Computed values

MgZnSiO₄ (Imma, no. 74), -1.2% uniaxial strain along [010] by r2SCAN -> distance from magnesium to the furthest atom in its first coordination sphere 2.074 Å, mean ε_trans 0.344 %
BN (Fmm2, no. 42), -2% uniaxial strain along [010] by rev-vdW-DF2 -> electron effective mass m* 0.47 mₑ
PbGeSiN₄ (Pm, no. 6), on the lattice of SnGeSiN4 by PBE -> electron effective mass m* 0.24 mₑ
La₂GaInO₆ (P4/mmm, no. 123) by LDA (remark: without LO-TO splitting) -> top zone-centre optical mode 843 1/cm
Pb₃SSe₂ (C2/m, no. 12), +3.6% biaxial strain in the (001) plane, other dimensions held by PBEsol (remark: doubtful: it relaxed to a cell whose proportions differ from the given one's by over 8%) -> strain energy 25.53 meV/atom, average in-plane normal stress (+ tensile, − compressive) 3.811 GPa
alpha-NaFeO2-type KBiS₂ by r2SCAN -> mean atomic volume 27.3 A^3/atom; vs experiment: volume 27.18 Å³/atom (293 K, diffraction)
TaWS₄, two-dimensional structure, +3.6% biaxial strain in its plane by LDA -> WF 6.17 eV
ZrTiCl8 (P2) by PET-OMAD-S+D3(BJ) (machine-learned potential) -> compression modulus 15 GPa
NbO2 (I41/amd) by MACE-MPA-0 (machine-learned potential) -> mean atomic volume 12.8 A^3/atom; vs experiment: NbO2 (I41/a): volume 11.72 Å³/atom (diffraction)
Y2InGaS6 (P-6m2), at 3 GPa by PET-MAD-S 1.6 (machine-learned potential) -> mean atomic volume 22.9 A^3/atom
Li3In (Fm-3m) by r²SCAN+D3(BJ) -> mean atomic volume 17.7 A^3/atom
CuIn (Pm-3m), on the lattice of AgIn by SCAN -> density of electronic states g(E) within roughly 0.2 eV on either side of the Fermi level 0.401 states/eV per atom, average v_F 12.33 10⁵ m/s